Calculated properties

- zinc-blende AlP: PBEsol volumetric mass density 2.355 g/cm³, average nearest-neighbor distance ⟨dNN⟩ 2.368 angstrom, a-axis length 5.468 angstrom, average distance from the P site to its 4 nearest neighbors 2.368 angstrom; vs measured: density = 2.36 g/cm³ (sphalerite, X-ray density), a = 5.44 Å (zincblende)
- wurtzite ZnSe in P63mc, hexagonal: PBE calculated direct band gap 1.177 eV; vs measured: band gap = 2.83 eV (wurtzite, 300 K, direct)
- TiVCN in P3m1: PET-OMat-S (machine-learned potential) minimum optical phonon frequency ω_min at the Γ point (imaginary modes negative) 240.1 1/cm
- 3C-SiC in F-43m, -1% uniaxial strain along [001]: GFN1-xTB (tight binding) conduction-band effective mass 0.43 m_0; vs measured: unstrained SiC (3C, F-43m): electron mass = 0.32 m_e (conductivity)
- GeSiC2 in P-4m2, tetragonal: r2SCAN calculated E_gap 1.8 eV
- YIr2Si2 in I4/mmm: r2SCAN ρλ product along [001] 11.89 10⁻¹⁶ Ω m²
- tetragonal PbTiO3, -3% isotropic strain within the (001) plane: HSE06 calculated E_gap 3.0 eV
- hexagonal La2O3 in P-3m1, trigonal, at 4 GPa: PET-OMAD-S (machine-learned potential) (remark: doubtful: it relaxed to a cell whose proportions differ from the given one's by over 8%; without LO-TO splitting) highest Γ-point phonon frequency 401 1/cm; vs measured: La2O3 (P-3m1) at ambient pressure: highest zone-centre phonon = 408 cm⁻¹ (single crystal, Raman spectroscopy)
- D022 NbAl3 in I4/mmm: r2SCAN (remark: doubtful) phonon resistivity ρph perpendicular to c at T = 300 K 22.46 μΩ·cm, c-axis electron-phonon resistivity at 300 K 20.53 μΩ·cm, λe-ph 0.067, conduction-electron mean free path at 300 K 49.41 nm
- rock-salt TiN: PBEsol incompressibility 300 GPa; vs measured: bulk modulus = 325 GPa (cubic)
- antifluorite Rb2Te in Fm-3m, -2% uniaxial strain along [001]: HSE06 calculated E_gap 2.6 eV; vs measured: unstrained Rb2Te (phase not stated): band gap = 3.3 eV
- Ti2CuAl in I4/mmm, tetragonal: r2SCAN density of electronic states g(E) within roughly 0.2 eV on either side of the Fermi level 1.094 states/eV per atom, mean carrier speed at the Fermi energy 3.327 10⁵ m/s, Drude plasma energy ħω_p averaged over directions 5.119 eV, bare in-plane plasma frequency ωp,ab 5.437 eV, ωp ∥ c 4.413 eV, ⟨ρλ⟩ (orientational average) 7.314 10⁻¹⁶ Ω m²